First-principles data

PBE run on CoIrCl6, two-dimensional (2D) nanosheet finished: cell parameter a = 5.967 Å, average nearest-neighbor distance ⟨d_NN⟩ = 2.284 Å, vertical height h between the lowest and highest atoms = 2.562 Å, shortest Ir nearest-neighbour distance = 2.353 Å, longest Ir bond length in the first coordination shell = 2.353 Å
PBEsol run on ordered Hf0.5Zr0.5Se2 in R-3m, No. 166, -0.5% (0001) biaxial strain finished: cell parameter a = 4.929 Å, lattice constant c = 17.91 Å, density ρ = 7.739 g/cm³, average nearest-neighbor distance ⟨d_NN⟩ = 2.663 Å, shortest Hf nearest-neighbour distance = 2.642 Å, longest Hf bond length in the first coordination shell = 2.862 Å
LDA run on NbRu2IrO8 in Cmm2, No. 35 finished: cell parameter a = 6.411 Å, unit cell dimension b = 6.538 Å, lattice constant c = 6.047 Å, density ρ = 8.062 g/cm³, average nearest-neighbor distance ⟨d_NN⟩ = 1.945 Å, shortest Ru nearest-neighbour distance = 1.913 Å
PBE run on Ti4TaGa4Al in C2/m, No. 12, -2% uniaxial strain parallel to [001] finished: cell parameter a = 8.998 Å, unit cell dimension b = 4.034 Å, lattice constant c = 8.767 Å, density ρ = 7.080 g/cm³, average nearest-neighbor distance ⟨d_NN⟩ = 2.774 Å, shortest Ti nearest-neighbour distance = 2.751 Å
PBE run on BiTaO4 in P-4m2, No. 115 finished: cell parameter a = 3.611 Å, lattice constant c = 5.874 Å, density ρ = 9.839 g/cm³, average nearest-neighbor distance ⟨d_NN⟩ = 2.140 Å; vs lab value: BiTaO4 (phase not stated): density 9.149 g/cm³ (from XRD lattice parameters)
PBE run on SnO2 in P6222, No. 180, under an applied pressure of 6 GPa finished: cell parameter a = 5.289 Å, density ρ = 4.282 g/cm³, average nearest-neighbor distance ⟨d_NN⟩ = 1.928 Å, mean distance d_avg of the 4 nearest atoms from the Sn site = 1.928 Å; vs lab value: SnO2 (cassiterite, P42/mnm) at ambient pressure: density 6.9 g/cm³ (average for mineral)
PBE run on Fe2CoPd2Ni in Amm2, No. 38, +3% uniaxial strain parallel to [010] finished: cell parameter a = 3.732 Å, unit cell dimension b = 3.809 Å, lattice constant c = 10.94 Å, density ρ = 9.448 g/cm³, average nearest-neighbor distance ⟨d_NN⟩ = 2.567 Å, shortest Fe nearest-neighbour distance = 2.556 Å
PBE run on cubic perovskite BaTiO3 finished: cell parameter a = 4.027 Å, density ρ = 5.929 g/cm³, average nearest-neighbor distance ⟨d_NN⟩ = 2.180 Å, minimum nearest-neighbour distance for Ti = 2.014 Å; vs lab value: a = 3.98 Å (E2_1 (perovskite type), listed as cubic, diffraction), density 6.017 g/cm³ (cubic, above 393 K)
PBEsol run on SnGe4Si in Imm2, No. 44 finished: cell parameter a = 4.088 Å, unit cell dimension b = 4.104 Å, lattice constant c = 17.33 Å, density ρ = 4.994 g/cm³, average nearest-neighbor distance ⟨d_NN⟩ = 2.480 Å, shortest Si nearest-neighbour distance = 2.443 Å
LDA run on BaFCl in F-43m, No. 216, under an applied pressure of 8 GPa finished: cell parameter a = 6.458 Å, density ρ = 4.728 g/cm³, average nearest-neighbor distance ⟨d_NN⟩ = 2.797 Å, shortest Ba nearest-neighbour distance = 2.797 Å, longest Ba bond length in the first coordination shell = 2.797 Å, volume change = -11.99 %; vs lab value: BaFCl (phase not stated) at ambient pressure: density 4.51 g/cm³ (291 K, tetragonal)
PBE run on CoCuZn4Hg4 in Cmm2, No. 35, -2.4% uniaxial strain parallel to [100] finished: cell parameter a = 5.868 Å, unit cell dimension b = 8.392 Å, lattice constant c = 16.69 Å, density ρ = 9.587 g/cm³, average nearest-neighbor distance ⟨d_NN⟩ = 2.509 Å, shortest Cu nearest-neighbour distance = 2.442 Å
PBE run on Ni2SnP in Pnma, No. 62 finished: cell parameter a = 13.04 Å, unit cell dimension b = 3.574 Å, lattice constant c = 5.087 Å
PBEsol run on AlTaO4 in Cmmm, at 3 GPa finished: cell parameter a = 6.363 Å, unit cell dimension b = 6.475 Å, lattice constant c = 2.976 Å, density ρ = 7.365 g/cm³, average nearest-neighbor distance ⟨d_NN⟩ = 1.932 Å, shortest O nearest-neighbour distance = 1.924 Å; vs lab value: AlTaO4 (alumotantite, Pbcn) at ambient pressure: density 7.47 g/cm³
PBE run on SrIBr in P4/nmm, No. 129, under an applied pressure of 0.5 GPa finished: cell parameter a = 5.470 Å, lattice constant c = 7.696 Å, density ρ = 4.246 g/cm³, average nearest-neighbor distance ⟨d_NN⟩ = 3.319 Å, shortest I nearest-neighbour distance = 3.429 Å, longest I bond length in the first coordination shell = 3.868 Å
r2SCAN run on LiMnVF6 in P42nm, No. 102, -1.5% (110) biaxial strain finished: cell parameter a = 4.679 Å, lattice constant c = 9.225 Å, density ρ = 3.731 g/cm³, average nearest-neighbor distance ⟨d_NN⟩ = 1.960 Å, shortest Li nearest-neighbour distance = 1.958 Å, longest Li bond length in the first coordination shell = 2.069 Å; vs lab value: unstrained LiMnVF6 (P42nm): a = 4.735, c = 9.41 Å (293 K, diffraction); unstrained LiMnVF6 (trigonal, LiMnGaF6 type, P321): density 3.705 g/cm³ (X-ray density)
PBE run on BaZrNi10 in P6/mmm, No. 191, -1% (0001) biaxial strain finished: cell parameter a = 4.855 Å, lattice constant c = 8.077 Å, density ρ = 8.212 g/cm³, average nearest-neighbor distance ⟨d_NN⟩ = 2.487 Å, shortest Ni nearest-neighbour distance = 2.401 Å, longest Ni bond length in the first coordination shell = 2.803 Å